Calculated properties

B2 GaRu (#221) | PBEsol | density 10.62 g/cm³ | mean distance to the nearest neighbour 2.589 Å | lattice constant a 2.989 Å | mean distance from the Ga site to its 8 nearest neighbours 2.589 Å [experimental value: a = 3.01 Å (CsCl type)]
ordered YZn0.5Hg0.5 (#225) | LDA | calculated band gap 0.00 eV
nickeline (NiAs), uniaxial strain ε = -1.5% along [0001] | PBEsol (remark: without LO-TO splitting) | top optical phonon 320 cm⁻¹
gamma-CuTi (#129), under biaxial strain of +1% in the (001) plane | PBE | volume 14.6 Å³ per atom [experimental value: unstrained CuTi (P4/nmm): volume 14.22 Å³/atom (diffraction)]
PbTe (Fm-3m), on the lattice of BaTe | PBEsol | shear modulus (Hill average) 15.42 GPa | Young's modulus (Hill average) 33.25 GPa | elastic constant C11 37.11 GPa | elastic constant C12 1.15 GPa | elastic constant C44 13.91 GPa [experimental value: unstrained PbTe (cubic, Fm-3m): shear modulus 22 GPa (polycrystal, 293 K); unstrained PbTe (rock salt, Fm-3m): Young's modulus 54.1 GPa (ultrasonic sound velocity)]
B2 CdSr | r2SCAN | density of states within about 0.2 eV of the Fermi level 0.686 states/eV per atom | mean Fermi velocity 6.313 10⁵ m/s
diamond cubic Si, at 3 GPa | SCC-DFTB (tight binding) | volume 19.8 Å³ per atom [experimental value: Si (Fd-3m) at ambient pressure: volume 20.02 Å³/atom (300 K, diffraction)]
rock-salt BaSe (#225), under biaxial strain of +1.5% in the (001) plane | PBE | calculated band gap 1.97 eV [experimental value: unstrained BaSe (Fm-3m): band gap 3.58 eV]